compound & space group & case & method & result & experiment \\
\hline
Ca₂MnSbO₆ & P2₁/c & - & PBE & volume per atom 12.1 A^3/atom & - \\
CeNi₅ & P6/mmm & - & PBEsol & log₁₀(T_K/K) 4.0; probability of the Ce 4f⁰ configuration (Kondo model) 45 %; mean 4f hybridization function Δ(E) between E_F − 3 eV and E_F 273 meV & - \\
LuRu₃B₂ & P6/mmm & - & r²SCAN & net magnetization 0.00 μB/atom & - \\
NaVMoO6 & Cm & - & r²SCAN & mass per unit volume 3.81 g/cm³; energy above the convex hull of competing phases 3 meV atom⁻¹; crystal binding energy relative to isolated atoms 5.47 eV/atom & - \\
cadmium metatantalate & Aea2 & - & r²SCAN & mass per unit volume 8.50 g/cm³; energy above the convex hull of competing phases 28 meV atom⁻¹; crystal binding energy relative to isolated atoms 6.50 eV/atom & - \\
MnNi5CuAl & Immm & - & r²SCAN & calculated energy gap 0.00 eV & - \\
Co3Pt & I4/mmm & - & r²SCAN & volume per atom 12.1 A^3/atom & - \\
TlCl & Cmcm & - & HSE06+D3 & E_form -1.09 eV/atom & TlCl (CsCl type, Pm-3m): formation enthalpy = -204 kJ/mol \\
Y2Ru3Ge5 & Ibam & - & r²SCAN & volume per atom 17.5 A^3/atom & - \\
LaAuCd & P6̄2m & - & PBE & volume per atom 25.7 A^3/atom & volume = 24.74 Å³/atom (diffraction) \\
NaFeO₃ & Fddd & - & r²SCAN+U & E_form -1.28 eV/atom & - \\
Ba2SnTcO6 & P4/mmm & - & HSE06 & calculated minimum vertical gap between the valence and conduction bands 2.38 eV; mass per unit volume 7.22 g/cm³ & - \\
LuTiSi & P4/nmm & - & PBE & volume per atom 19.5 A^3/atom & - \\
Y4NiGa12 & Im-3m & - & PBE & mass per unit volume 6.52 g/cm³; energy above the convex hull of competing phases -7 meV atom⁻¹; crystal binding energy relative to isolated atoms 3.69 eV/atom; D(E_F) 0.16 per eV per atom & - \\
Ni₃AgAs₂Se₂ & P3̄m1 & spin polarisation off & r²SCAN & volume per atom 16.2 A^3/atom & - \\
Pb₂CdF₆ & P6̄2m & - & DD-RSH-CAM with spin-orbit coupling & calculated DD-RSH-CAM direct–fundamental gap difference E_g,dir − E_g 0.18 eV & - \\
CsCd3AuTe4 & C222 & - & r²SCAN+rVV10 & volume per atom 35.3 A^3/atom & - \\
SrIn4 & C2/m & - & PBE & E_form -0.29 eV/atom & - \\
LuAl2SbTe6 & Pm & - & HSE06 & calculated minimum vertical gap between the valence and conduction bands 1.30 eV & - \\
ScTl₃ & P6₃/mmc & spin polarisation off & r²SCAN & mass per unit volume 10.83 g/cm³; crystal binding energy relative to isolated atoms 2.63 eV/atom; D(E_F) 0.61 per eV per atom & - \\
Rb₂TlSb & Fm3̄m & - & r²SCAN+rVV10 & net magnetization 0.00 μB/atom & - \\
KBaMgF₅ & P4/nmm & - & r²SCAN+rVV10 & mass per unit volume 4.22 g/cm³; energy above the convex hull of competing phases 24 meV atom⁻¹; crystal binding energy relative to isolated atoms 5.00 eV/atom & - \\
Hf₃Ti₂Ni₄Ir₁₁ & P4/mmm & - & r²SCAN & E_form -0.73 eV/atom & - \\
CuScZr2S6 & P-31m & - & r²SCAN & volume per atom 20.4 A^3/atom & - \\
WIr & Pnma & - & PBE & volume per atom 15.2 A^3/atom & WIr (Pmma): volume = 14.78 Å³/atom (diffraction) \\
orthorhombic barium iodide & Pnma & - & r²SCAN & mass per unit volume 5.01 g/cm³; energy above the convex hull of competing phases -296 meV atom⁻¹; crystal binding energy relative to isolated atoms 3.61 eV/atom & density = 5.1 g/cm³ (298 K), cohesive energy = 3.539 eV per atom (298 K) \\
Cr3IrN & Pm-3m & double counting: fixed, kelvin: 600 & PBEsol+DMFT at 600 K with a fixed double counting, paramagnetic & energy gap from paramagnetic DMFT 0.0 eV; DMFT quasiparticle mass enhancement m*/m_b 1.7; linear specific-heat coefficient γ (DMFT, per f.u.) 34.7 mJ/(mol K²); DMFT long-time local moment along one axis in the paramagnetic state, maximum over sites 0.8 μB; largest single-axis instantaneous local moment from dynamical mean-field theory 2.22 μB & - \\
Fe4Cu2Be9Si3 & C2 & - & r²SCAN & maximum local moment m_max 0.54 μB; saturation magnetization 0.00 T & - \\
KH2I2 & P-4m2 & - & r²SCAN & volume per atom 28.9 A^3/atom & - \\
Tl₂Cu₃Pd₂PtO₈ & C2/c & - & r²SCAN+rVV10 & energy gain of the FM state over the most stable alternative spin configuration -36 meV per magnetic atom & - \\
TlPtAuS2 & Pnma & - & HSE06 & calculated energy gap 0.79 eV & - \\
Mn2Ir2Al & P4/mmm & - & r²SCAN & E_form -0.60 eV/atom & - \\